Simulation summary

Crystal; Symmetry; Case; experiment; Theory; Volume [Å3/atom]
Co3Pd5; P4/mmm; -3% biaxial strain in the (001) plane; -; PET-OMat-S (machine-learned potential); 13
rhombohedral Cs2Rb2KCuP2; No. 166; -; -; PBEsol; 33
monoclinic ScBr2I; No. 12; +1.2% biaxial strain in the (001) plane; -; r2SCAN+D3(BJ); 34
hexagonal Mo2In2C; No. 194; -1% biaxial strain in the (0001) plane; -; PBEsol; 16
CoSn2; I4/mcm; +2% uniaxial strain along [100]; unstrained CoSn2 (I4/mcm): volume 18.42 Å³/atom (diffraction); SevenNet-0 (machine-learned potential); 19
Fe4Pt4Ni; I4/mmm; at 16 GPa; -; PBEsol; 12
hexagonal Sr2Ag2PSb; No. 187; at 2 GPa; -; r2SCAN; 25
triclinic Ag2CdSiSTe3; No. 1; P1 order with 67% unlike pairs; -; PBEsol; 28
tetragonal Ti2FePdSb2; No. 122; at 5 GPa; -; r2SCAN; 18
tetragonal Ag4Mg5In; No. 123; -; -; r2SCAN; 19
trigonal LiHf2Cl6; No. 162; -; -; PET-OMat-S (machine-learned potential); 22
rhombohedral Na2CrO4 (sodium chromate); No. 148; -1% biaxial strain in the (0001) plane; unstrained Na2CrO4 (Cmcm): volume 13.84 Å³/atom (diffraction); PBEsol; 15
SnSb3; R-3m; -1% uniaxial strain along [11-20]; -; PBEsol; 29
orthorhombic MgLaLuO4; No. 39; -; -; r2SCAN; 13
BaInSn4; Immm; -; -; MACE-MPA-0 (machine-learned potential); 31
Ba10N4SeS3; P1; -; -; HSE12s+SOC; 31